HSE06 predicts that MgZn3S2Se2(11-20) [P3m1] (10.0 Å slab) has a calculated minimum vertical band gap of 3.206 eV.

HSE06@PBE predicts that bismuth orthotantalate (BiTaO4) [I4_1/amd] has a calculated minimum vertical band gap of 4.526 eV. Experiment gives BiTaO4 (P-1) a band gap of 3.06 eV (powder, UV-vis diffuse reflectance).

HSE06@PBE gives baddeleyite-type hafnium(IV) oxide(010) (10.4 Å slab) a calculated minimum vertical band gap of 3.316 eV. When bulk HfO2 (monoclinic, P21/c) is measured, the smallest direct gap is 5.61 eV (powder, 300 K, diffuse reflectance).

HSE06@PBE gives In2NCl [Pmn21] a calculated minimum vertical band gap of 1.873 eV.

PBEsol predicts that Cs2RbI3(110) [I4/mmm] (3.8 Å slab) has a calculated minimum vertical band gap of 3.917 eV.

HSE06@PBE predicts that GaBP2(11-20) [P3m1] (7.0 Å slab) has a calculated minimum vertical band gap of 1.891 eV.

PBE0@PBE gives 4H-SiC [P63mc] a calculated minimum vertical band gap of 5.047 eV. Experiment gives SiC (cubic, F-43m) a smallest direct gap of 6.0 eV (300 K).

LDA gives Mg2ZnO3 [P2_1/m] a calculated minimum vertical band gap of 3.362 eV.

HSE06@PBE predicts that BeCd4Se2Te3 [Cm] has a calculated minimum vertical band gap of 1.327 eV.

PBE predicts that CaHgF4(100) [Cmmm] (10.9 Å slab) has a calculated minimum vertical band gap of 1.964 eV.

PBE gives ordered Zr0.5Ti0.5O2 [I-4m2] a calculated minimum vertical band gap of 2.639 eV. Experimentally, Zr0.5Ti0.5O2 (alloy, Pbcn) has a band gap of 3.65 eV (diffuse reflectance at room temperature).

LDA predicts that an atomically thin sheet of ordered Sb2Se1.5Te1.5 [Cm] (N = 2 layers) has a calculated minimum vertical band gap of 0.366 eV.